Simulation summary

When PaPb2Cs3Se6 in C2/m is calculated with r2SCAN+rVV10, the volume is 34.3 Å³/atom. We ran r2SCAN meta-GGA on GaAcOS2 in Pbcm and found that its gallium 4s occupation number per atom is 0.7, its band center ε_4s − E_VBM of occupied Ga states is -7.25 eV, its gallium 4p occupation number per atom is 1.1, its band center ε_4p − E_VBM of occupied Ga states is -4.90 eV, its actinium 6d occupation number per atom is 1.4 and its band center ε_6d − E_VBM of occupied Ac states is -3.16 eV. When CoKCsCl4 in P21/m is calculated with r2SCAN+U+rVV10, the mean atoms-in-molecules (AIM) charge on Cs is 0.88 e, the mean atoms-in-molecules (AIM) charge on K is 0.87 e, the mean atoms-in-molecules (AIM) charge on Co is 1.18 e and the mean atoms-in-molecules (AIM) charge on Cl is -0.73 e. When Zn3Ag4La2 in Fmmm is calculated with r2SCAN meta-GGA, the unscreened Drude plasma energy is 3.92 eV, the minimum principal-axis bare plasma energy ħω_p,min is 3.60 eV, the lowest volume plasmon energy Ep is 11.42 eV, the plasmonic figure of merit −ε′/ε″ at 633 nm is 0.41, the percentage of solar radiation absorbed by an opaque slab is 36 % and the visible light transmittance of a 10 nm film is 27 %. When Mn2P2S7 in C2 is calculated with r2SCAN meta-GGA, the K0 is 26 GPa. When Cr3MgY4O12 in P-1 is calculated with r2SCAN+U, the mean atoms-in-molecules (AIM) charge on Y is 2.24 e, the mean atoms-in-molecules (AIM) charge on Mg is 1.75 e, the mean atoms-in-molecules (AIM) charge on Cr is 1.92 e and the mean atoms-in-molecules (AIM) charge on O is -1.37 e. When IrF4 in Cmce is calculated with HSE06 hybrid DFT, the calculated min. direct gap is 1.82 eV. We ran r2SCAN meta-GGA on Ta3PtN in Cmcm and found that its elastic stiffness C11 is 352 GPa, its elastic stiffness C12 is 226 GPa, its elastic stiffness C13 is 248 GPa, its elastic stiffness C22 is 389 GPa, its elastic stiffness C23 is 193 GPa and its elastic stiffness C33 is 433 GPa. We ran r2SCAN+rVV10 on CaIn2Se4 in Cmcm and found that its energy above the convex hull is 34 meV per atom, its cohesive energy is 3.73 eV atom⁻¹ and its ρ is 5.64 g/cm3. When NiHg2K2Br8 in P-1 is calculated with r2SCAN+U+rVV10, the mean Ni spin moment together with the spin it induces in its surroundings is 2 μ_B. We ran r2SCAN+rVV10 on YPS4 in P-1 and found that its effective mass of holes at 11° to the ac-plane normal is 1.4 m₀, its effective hole mass along a direction tilted 15° from the c axis is 2.0 m₀ and its mh at 18° to [100] is 3.4 m₀. When C18H18N4NiO6 (P-1) is measured, the volume is 9.58 Å³/atom (295 K, diffraction). When C18H18N4NiO6 in P-1 is calculated with r2SCAN+rVV10, the volume is 9.2 Å³/atom. We ran r2SCAN+rVV10 shifted to the HSE06 gap on PbLi2GeCl6 in R3 and found that its ordinary-ray index of refraction at a wavelength of 589 nm is 2.02 and its refractive index along the c axis at 589 nm is 2.01. We ran r2SCAN meta-GGA on Pt3Y2Ca in P4/mmm and found that its density of states at the Fermi level with spin-orbit coupling is 0.46 per eV per atom and its cohesive energy including spin-orbit coupling is 5.42 eV atom⁻¹. When VNbCAs in P-3m1 is calculated with r2SCAN meta-GGA, the real part of the dielectric constant at a wavelength of 633 nm is -1.8 and the optical dielectric constant (imaginary part, 633 nm) is 21. When GaCaSiH in P3m1 is calculated with r2SCAN meta-GGA, the energy spacing of the two uppermost valence bands is 0.19 eV.